crystal, space group, system, method, remark, result, lab value
double perovskite La2LiO6Ru, -, -2.4% (001) biaxial strain, DFT (PBEsol), -, volume 11.7 Å³/atom, unstrained La2LiO6Ru (P21/c): volume 12.20 Å³/atom (diffraction)
B2PbS4, I422, -, TASK, doubtful, electron effective mass 0.80 m_e, -
CrPt7, I4/mmm, -, DFT (PBEsol), -, volume 14.7 Å³/atom, -
BaO2Sr, P4/mmm, -, MACE-MPA-0 (machine-learned potential), -, volume 19.8 Å³/atom, -
H16O4P2Si6, P-1, -, DD-RSH-CAM, -, calculated smallest direct gap 6.153 eV, -
Fe2Ni5V, I4/mmm, -, r2SCAN meta-GGA, doubtful, magnetic moment 0.81 μB/atom, -
ScB2N3, P63/m, -, GW (G0W0@r2SCAN), -, calculated band gap 2.45 eV, -
Mn2O6TiZn, R3, "+1.5% (0001) biaxial strain, out-of-plane dimension fixed", revPBE0, -, largest spin moment on one atom 4.366 μB, -
NbRu5Si4, P4/mmm, -, r2SCAN+SOC, doubtful: it includes the strain energy of another functional's geometry, formation energy -0.60 eV/atom, -
BaO3Ti, Pm-3m, under 12 GPa, DFT (PBEsol), -, bulk modulus 232 GPa, "BaO3Ti (cubic perovskite, Pm-3m) at ambient pressure: bulk modulus 200 GPa"
Cr3Ge, Fm-3m, -0.5% (111) biaxial strain, DFT-LDA, doubtful, "energy relative to the unstrained cell 0.786 meV/atom; mean in-plane stress, positive in tension -2.249 GPa", -
MoWCo4Ni2, Cmmm, +2.4% biaxial strain in the (010) plane, r2SCAN meta-GGA, -, "density of states within about 0.2 eV of the Fermi level 1.112 states/eV per atom; energy relative to the unstrained cell 13.27 meV/atom; mean in-plane stress, positive in tension 7.158 GPa", -
D019 V3Sn, P63/mmc, -0.5% biaxial strain in the (0001) plane, DFT (PBEsol), -, volume 15.0 Å³/atom, unstrained V3Sn (P63/mmc): volume 15.99 Å³/atom (diffraction)
Pd2S3, R-3m, -, optB88-vdW, -, volume 17.2 Å³/atom, -
CHf2N, C2/m, -, r2SCAN meta-GGA, -, lattice constant a 10.73 Å; lattice constant b 3.236 Å; lattice constant c 5.601 Å; density 13.29 g/cm³; mean distance to the nearest neighbour 2.271 Å; β of the conventional cell 100.0 °, -
F6HoKNaRb, F-43m, -, DFT (PBEsol), -, magnetic moment 0.40 μB/atom, -